DFT results

Sr-Be-Ti-Pb compound SrBeTiPb$_{2}$ (P4/nmm, no. 129), -0.75% biaxial strain in the (001) plane; PBE (remark: doubtful); density of states within about 0.2 eV of the Fermi level 0.632 states/eV per atom; largest spin moment on one atom 1.040 μB; mean in-plane stress, positive in tension -0.843 GPa
copper tungsten selenide CuWSe$_{4}$ (P2/m, no. 10); rev-vdW-DF2; density of states within about 0.2 eV of the Fermi level 0.476 states/eV per atom
Cd$_{3}$PAs (Cmme, no. 67); r²SCAN; density of states within about 0.2 eV of the Fermi level 0.101 states/eV per atom
Ti$_{3}$Hf$_{2}$C$_{2}$N$_{3}$ (I4/mmm, no. 139); LDA; density of states within about 0.2 eV of the Fermi level 0.349 states/eV per atom
zirconium tungsten germanide ZrWGe (Ima2, no. 46), on the lattice of ZrWSi; PBEsol; density of states within about 0.2 eV of the Fermi level 0.530 states/eV per atom
MnRh (Pm-3m); revPBE; density of states within about 0.2 eV of the Fermi level 0.828 states/eV per atom; spin polarisation near the Fermi level 79.62 %; largest spin moment on one atom 3.461 μB [experiment: MnRh (tetragonal CuAu (L1_0) type, P4/mmm): ordered moment 2.3 μB (for Mn, 77 K, neutron diffraction)]
In$_{4}$PO$_{4}$I (C2/m, no. 12), on the lattice of Bi4PO4I; LDA; density of states within about 0.2 eV of the Fermi level 0.261 states/eV per atom
Fe-Co-Au compound Fe$_{2}$Co$_{2}$Au$_{3}$ (I4mm, no. 107); PBEsol; density of states within about 0.2 eV of the Fermi level 1.014 states/eV per atom; spin polarisation near the Fermi level -69.13 %; largest spin moment on one atom 2.870 μB
alpha-W; PBEsol; density of states within about 0.2 eV of the Fermi level 0.454 states/eV per atom; mean Fermi velocity 8.008 10⁵ m/s; Drude plasma energy (mean over directions) 7.487 eV; resistivity times mean free path, ρλ (mean over directions) 8.364 10⁻¹⁶ Ω m² [experiment: plasma energy 6.41 eV (Drude fit by eye to infrared optical constants); W (Im-3m): product of resistivity and mean free path 10.1 10⁻¹⁶ Ω m² (film, by Fuchs' model, Fuchs-Sondheimer fit of resistivity against thickness)]
CaTi$_{2}$PAs (P3m1, no. 156), at 4 GPa; PBEsol; density of states within about 0.2 eV of the Fermi level 1.327 states/eV per atom
barium strontium aluminum germanide BaSrAl$_{7}$Ge (P4mm, no. 99), +3% biaxial strain in the (001) plane; PW91; density of states within about 0.2 eV of the Fermi level 0.347 states/eV per atom
Re-Ag-Ga compound Re$_{2}$AgGa (P4/mmm, no. 123); PBE+SOC; density of states within about 0.2 eV of the Fermi level 0.896 states/eV per atom; mean Fermi velocity 3.923 10⁵ m/s
chromium molybdenum nitride CrMoN$_{2}$ (P$\bar{6}$m2, no. 187); rSCAN (remark: not the ground state); density of states within about 0.2 eV of the Fermi level 0.620 states/eV per atom; mean Fermi velocity 2.565 10⁵ m/s; spin polarisation near the Fermi level 58.13 %; largest spin moment on one atom 1.473 μB
sodium iron vanadium oxide Na$_{2}$FeVO$_{4}$ (C2/m, no. 12); PBE (remark: doubtful); density of states within about 0.2 eV of the Fermi level 0.601 states/eV per atom
Lu-La-Sn compound LuLaSn$_{6}$ (P4/mmm, no. 123); PW91; density of states within about 0.2 eV of the Fermi level 0.552 states/eV per atom
PtPdNi2 (C2/m), +2% uniaxial strain along [100]; BLYP; density of states within about 0.2 eV of the Fermi level 1.621 states/eV per atom; mean Fermi velocity 2.349 10⁵ m/s; spin polarisation near the Fermi level -75.15 %; largest spin moment on one atom 0.827 μB; energy relative to the unstrained cell 3.610 meV/atom; uniaxial stress, positive in tension 3.499 GPa
eta-Cu2In (P63/mmc); PBE; density of states within about 0.2 eV of the Fermi level 0.200 states/eV per atom
PtSbSe$_{3}$ (C2/m, no. 12); LDA (VWN); density of states within about 0.2 eV of the Fermi level 0.438 states/eV per atom
FeNiP (Pm), +1% biaxial strain in the (010) plane; PBEsol (remark: doubtful); density of states within about 0.2 eV of the Fermi level 0.471 states/eV per atom; spin polarisation near the Fermi level -58.69 %
Ta$_{3}$Ge$_{4}$Si$_{2}$ (C222, no. 21), +2% uniaxial strain along [001], other dimensions held; PBE; density of states within about 0.2 eV of the Fermi level 0.391 states/eV per atom
SbTaC$_{2}$ (P3m1, no. 156); optB88-vdW; density of states within about 0.2 eV of the Fermi level 0.437 states/eV per atom
cobalt nickel silicide CoNiSi$_{4}$ (R$\bar{3}$m, no. 166); revTPSS; density of states within about 0.2 eV of the Fermi level 0.175 states/eV per atom
Pt3Al (Pm-3m); PBEsol+SOC; density of states within about 0.2 eV of the Fermi level 0.639 states/eV per atom; mean Fermi velocity 3.561 10⁵ m/s
BiSb$_{3}$SeTe$_{5}$ (Imm2, no. 44); PBEsol; density of states within about 0.2 eV of the Fermi level 0.594 states/eV per atom